Simulation summary

crystal; space group; system; method; computed band gap [eV]; experimental value
thortveitite-type magnesium diarsenate; -; -; PBE0@PBE; 5.63; -
ordered ReS0.5SeTe0.5; P-3m1; -; PBEsol; 0.00; -
theta-tantalum(III) nitride; -; +1.5% equibiaxial strain in (0001), other strain components zero; PBEsol; 0.00; unstrained TaN (ε, hexagonal B35): band gap 0 eV (a metal, no gap)
bismuth orthoniobate; Cmmm; pressurized to 8 GPa; HSE03; 1.96; BiNbO4 (Pnna): optical gap 3.08 eV (at an unstated temperature, by diffuse reflectance, on a polycrystal)
LiInBr4; Cmmm; -; LDA; 1.45; -
BeCdHgSe3; P3m1; -; HSE06; 1.16; -
vacancy-ordered double perovskite cesium hexachlorostannate(IV); Fm-3m; -3% equibiaxial strain in (001), other strain components zero; rSCAN; 2.94; unstrained Cs2SnCl6 (cubic vacancy-ordered double perovskite, Fm-3m): optical gap 3.97 eV (powder, UV-visible reflectance/absorption)
BiSbS3; -; sheet; GLLB-SC; 2.44; -
LiBeAs; P4/nmm; +2% uniaxial strain along [100], other dimensions held; LDA; 0.80; -
boron nitride; P6_3/mmc; +2% equibiaxial strain in (0001), other strain components zero; vdW-DF-cx; 3.24; unstrained BN (hexagonal, P63/mmc): band gap 5.9 eV
In4Al2P3Sb3; P3m1; -; PBE0; 0.88; -
HfTa5C6; C2/m; -; PBEsol; 0.00; -
bismuth triselenide; -; free-standing 2D crystal; HSE06@PBE; 1.39; -
cubic lanthanum aluminum oxide; -; -; GW (G0W0@PBE); 4.74; LaAlO3 (perovskite, R-3c): band gap 5.6 eV
Cu3Zn3OS5; P3m1; pressurized to 1 GPa; LDA; 0.00; -
AlCu; P4/mmm; under biaxial strain of -1% in the (110) plane; PBEsol; 0.00; unstrained AlCu (C2/m): band gap 0 eV (metallic, no gap)
Ta2NbC3; Pmc21; on the lattice of Ta2NbN3; LDA; 0.00; -
ordered Hf0.5Zr0.5O2; P-4m2; +1.6% strain along [110], no Poisson relaxation; HSE06@PBE; 6.15; -
Cs3K3O2Br2; Fmmm; on the lattice of Cs3Rb3O2Br2; HSE06@PBE; 1.70; -
carbon; R-3m; under biaxial strain of -2% in the (0001) plane; HSE06; 0.00; C (diamond, Fd-3m): band gap 5.45 eV (undoped)
SnSSe; P21/m; +0.8% biaxial strain in the (100) plane; B3PW91; 1.71; SnSSe (alloy, P-3m1): band gap 1.59 eV (nanostructure, diffuse reflectance)
Ge3N4; Fd-3m; on the lattice of Si3N4; HSE06@PBE; 4.09; -
Cd4Zn2S3Se3; P3m1; applied [11-20]–[0001] shear of +4.5%; r2SCAN; 1.22; -
aluminum orthoarsenate; P3_121; -; HSE06@PBE; 5.89; -